With LDA, we obtain for calcite-type FeBO3 (space group R-3c) (spins alternating (0001) planes) (remark: doubtful: it includes the strain energy of another functional's geometry) a total energy with respect to the ferromagnetically initialised solution of -318.5 meV per Fe atom. With PET-OMat-S (machine-learned potential), we obtain for CaHfNi₄Si₄ (space group C2/m) (+2% axial strain in the [100] direction) an E_strain of 2.668 meV atom⁻¹ and a uniaxial stress (tension positive) of 2.961 GPa. Calculations on Ga2AlSb3 (space group Imm2) (-3% uniaxial strain along [100], other dimensions held) with HSE06@PBE (remark: doubtful: the k-mesh, or the interpolation on it, may be too coarse) yield a calculated E_g (direct) of 1.278 eV. With PET-MAD-S 1.6+D3(BJ) (machine-learned potential), we obtain for Ca₂H₂ClBr (space group P4mm) ((001)-plane biaxial strain: -2%) a volume of 17.8 Å^3/atom. With SCAN, we obtain for tetragonal perovskite PbVO₃ (AFM, alternating (110) planes) a magnetic moment of 0.00 μB per atom. Calculations on Cs3YBr6 (space group Fm-3m) (at 1.5 GPa) with PBEsol yield a m_e* of 0.37 mₑ. With PBE, we obtain for lutetium tantalate (LuTaO₄) (space group P1) a volume of 12.9 Å^3/atom. As measured, LuTaO4 (P2/c) has a volume of 11.92 Å³/atom (diffraction). Calculations on SrCaSbI (space group Pmmm) with PBEsol (remark: doubtful) yield an arithmetic mean of the Voigt and Reuss shear moduli of 18.62 GPa, a Hill-averaged Young's modulus of 46.54 GPa, an isotropic Poisson ratio (VRH) of 0.250, a longitudinal wave velocity of the polycrystalline aggregate of 3.507 km s⁻¹, a S-wave velocity of the polycrystalline material of 2.026 km s⁻¹ and an elastic-constant Debye temperature T_D of 205.8 K.